Computed values

Within HSE06, ScVO3 (space group Pnma) (+1% axial strain in the [010] direction) is found to have a lattice constant a of 5.413 Å, a lattice constant b of 7.515 Å, a lattice constant c of 5.036 Å, a density of 4.665 g/cm³, a mean distance to the nearest neighbour of 1.985 Å and a shortest distance from O to its first shell of neighbours of 1.942 Å. In the lab, ScVO3 (Pnma) shows a = 5.401, b = 7.501, c = 5.071 Å (295 K, on the paper's own axes).

Within r²SCAN, PbCoF4 (space group C2/m) (remark: doubtful: two programs disagree under PBEsol) is found to have a lattice constant a of 5.788 Å and a β of the conventional cell of 100.5 °.